GFN1-xTB (tight binding) predicts that Al6P5As (R3) has a c44 of 30.09 GPa.
hybrid DFT (HSE06) predicts that BaTiV₂O₈ (I4̄m2, #119) (pressurized to 6 GPa) has a calculated bandgap of 2.88 eV.
PET-MAD-S 1.6 (machine-learned potential) gives ScInGa₂O₆ (P3̄m1, #164) (-2% (0001) biaxial strain) an atomic volume of 11.0 A^3/atom.
WC predicts that Ta₅CrC₆ (Cmmm, #65) has a total magnetic moment per atom of 0.15 μB per atom.
PET-OMat-S+D3(BJ) (machine-learned potential) predicts that SnO2 (P42/nmc) has an atomic volume of 11.7 A^3/atom. In experiments on SnO2 (P42/mnm), the volume is 11.92 Å³/atom (diffraction).
vdW-DF-cx gives ordered Hf₀.₅Zr₀.₅N (P3m1, #156) an electronic density of states near the Fermi level (within about 0.4 eV) of 0.319 states/eV per atom.
DFT-PBEsol predicts that w-BN (+1% (101̄0) biaxial strain) has a calculated Eg (direct) of 8.096 eV. Experimentally, BN (hexagonal (layered), P63/mmc) has a smallest direct gap of 6.42 eV (film, 300 K, photocurrent excitation spectroscopy).
DFT-PBE predicts that TiNbMoSi6 (P2) (+2.4% biaxial strain in the (001) plane) has an electronic density of states near the Fermi level (within about 0.2 eV) of 0.337 states/eV per atom.